With PBE+D3(BJ), we obtain for tetragonal BAlN₂ (space group P4̄m2) an average volume per atom of 8.0 Å3/atom.
With MACE-MPA-0 (machine-learned potential), we obtain for rutile SnO2 (space group P42/mnm) (+2% biaxial strain in the (001) plane) an E_strain of 7.901 meV/atom and a half-trace of the in-plane stress tensor (compression negative) of 4.909 GPa.
With DFT (PBEsol), we obtain for rhombohedral calcium titanium oxide (CaTi₄O₈) (space group R3̄m) an average volume per atom of 12.8 Å3/atom.
Calculations on LiAg2Ge (space group Fm-3m) with DFT (PBE) yield a mean density of states in a window of roughly ±0.2 eV centred on EF of 0.254 states/eV per atom and a mean carrier speed at the Fermi energy of 9.853 10⁵ m/s.
Calculations on orthorhombic TiCsTeSe (space group Pmm2) with DFT (LDA) yield a mass per unit volume of 4.289 g/cm3, a mean nearest-neighbor separation of 2.716 Å, a unit-cell edge length a of 4.147 Å, a cell parameter along the b axis of 4.426 Å, a lattice constant c of 8.170 Å and a mean distance between the tellurium site and the 2 closest atoms of 2.635 Å.
Calculations on Mg8Se2Te3S3 (space group Pm) with MACE-MPA-0 (machine-learned potential) yield a compression modulus of 46 GPa.
With PBE+D3(BJ), we obtain for trigonal Bi₄Sb₂Te₅Se (space group P3m1) (biaxially strained by +1% in the (0001) plane) a strain along the (0001) plane normal of -1.131 %.
Calculations on trigonal Cd₂AsCl (space group P3m1) with DFT (PBE) (remark: doubtful) yield an elastic constant C11 of 47.43 GPa, an elastic constant C12 of 45.30 GPa, an elastic constant C13 of 12.99 GPa, an elastic constant C33 of 25.74 GPa, an elastic constant C44 of 5.54 GPa and a Hill shear modulus of 4.00 GPa.
Calculations on trigonal Al₂InP₂As (space group P3m1) with revPBE+D3(BJ) yield a formation energy of -0.33 eV/atom.
Calculations on tetragonal IrCoAl₂ intermetallic (space group P4/mmm) with DFT (PBE) yield a magnetic moment per atom of 0.06 μ_B/atom.
With r²SCAN+SOC, we obtain for HfWSiPd (space group Pmmm) (at 10 GPa) a mean density of states in a window of roughly ±0.2 eV centred on EF of 0.485 states/eV per atom.
Calculations on orthorhombic cadmium zinc telluride (Cd₂ZnTe₃) (space group Imm2) (biaxially strained by -3% in the (010) plane) with PET-MAD-S 1.6 (machine-learned potential) yield an E_strain of 13.05 meV/atom and a half-trace of the in-plane stress tensor (compression negative) of -2.097 GPa.
With SCAN, we obtain for tetragonal Ir₂NiCu intermetallic (space group I4/mmm) an average volume per atom of 12.3 Å3/atom.
Calculations on a 2D slab of tantalum sulfide (TaS₂) with BLYP (remark: without LO-TO splitting) yield a highest-frequency Γ mode without LO–TO splitting of 348 cm⁻¹.
With DFT (r2SCAN), we obtain for β-Fe₂PO₅ ([001] axis strained uniaxially by +1.6%) a unit-cell edge length a of 5.319 Å, a lattice constant c of 12.69 Å, a mass per unit volume of 4.122 g/cm3, a mean nearest-neighbor separation of 1.729 Å, a distance from phosphorus to the closest atom in its first coordination shell of 1.529 Å and a d_max from P to its first coordination shell of 1.529 Å. Experiment gives unstrained Fe2PO5 (β, I41/amd) a = 5.336, c = 12.457 Å. Experiment gives unstrained Fe2PO5 (Pnma) a density of 4.18 g/cm³ (single crystal, direct density measurement).
With DFT (PBEsol), we obtain for Rh (space group Fm-3m) a compression modulus of 297 GPa. When it is measured, the bulk modulus is 270 GPa.
Calculations on Ga2AlAs2Sb (space group Imm2) (-1.5% uniaxial strain along [100]) with DFT (PBEsol) yield a lowest optical-branch frequency at the BZ center (negative for an imaginary mode) of 58.03 cm⁻¹.
With DFT (PBE), we obtain for half-Heusler BiPtCe a formation energy of -0.91 eV/atom.
With PBE+D3(BJ), we obtain for triclinic GaSiGe₂ (space group P1) (ordered, space group P1, 62% unlike pairs) (remark: doubtful) a mean density of states in a window of roughly ±0.4 eV centred on EF of 0.340 states/eV per atom.
Calculations on tetragonal NiSnPF (space group P4/mmm) (P = 4 GPa) with PET-OMat-S (machine-learned potential) yield an average volume per atom of 16.4 Å3/atom.
Calculations on a sheet of HfSeTe with PET-OMAD-S (machine-learned potential) yield a lowest optical-branch frequency at the BZ center (negative for an imaginary mode) of 89.72 cm⁻¹.
Calculations on rhombohedral aluminum phosphide (AlP) (space group R3̄m) with DFT (PBE) yield a calculated min. direct gap of 0.771 eV. In experiments on AlP (F-43m), the smallest direct gap is 3.6 eV (298 K).
With DFT (r2SCAN), we obtain for B1 AlN an average volume per atom of 8.2 Å3/atom. As measured, AlN (P63mc) has a volume of 10.43 Å³/atom (diffraction).
Calculations on a sheet of PbSe (+1% uniaxial strain in its plane, at right angles to a shortest lattice vector) with DFT (LDA) yield a reciprocal of the direction-averaged inverse hole effective mass of 0.115 mₑ.
Calculations on trigonal In₃P₂As (space group P3m1) with r²SCAN+rVV10 yield a θD^el of 282.6 K.
Calculations on trigonal TiSiC₂ (space group P3m1) with DFT (PBE) yield an average volume per atom of 11.9 Å3/atom.
Calculations on hexagonal lanthanum ruthenium silicide (LaRu₃Si₂) (space group P6/mmm) with DFT (PBE) yield a mean density of states in a window of roughly ±0.2 eV centred on EF of 0.870 states/eV per atom.
Calculations on orthorhombic BiF₃ with DFT (PBEsol) yield an average volume per atom of 13.3 Å3/atom. Experiment gives BiF3 (Fm-3m) a volume of 12.10 Å³/atom (295 K, diffraction).
With DFT (PBEsol), we obtain for HgAs2O6 (space group P-31m) (+2.25% biaxial strain in the (0001) plane, other dimensions held) (remark: doubtful) an ε(0) of 15.8.
With DFT (PBE), we obtain for ZnHfO3 (space group R3c) (+2% biaxial strain in the (11-20) plane, other dimensions held) (remark: doubtful: a control may not isolate what it is meant to, or may not be quite as described) a calculated bandgap energy of 3.26 eV.
With DFT (PBEsol), we obtain for BaPbZr2O6 (space group Cm) a calculated bandgap energy of 3.43 eV.
Calculations on tetragonal indium aluminum antimonide (InAlSb₂) (space group P4̄m2) (biaxially strained by -2.25% in the (001) plane) with DFT (PBEsol) yield an E_strain of 7.919 meV/atom and a half-trace of the in-plane stress tensor (compression negative) of -1.695 GPa.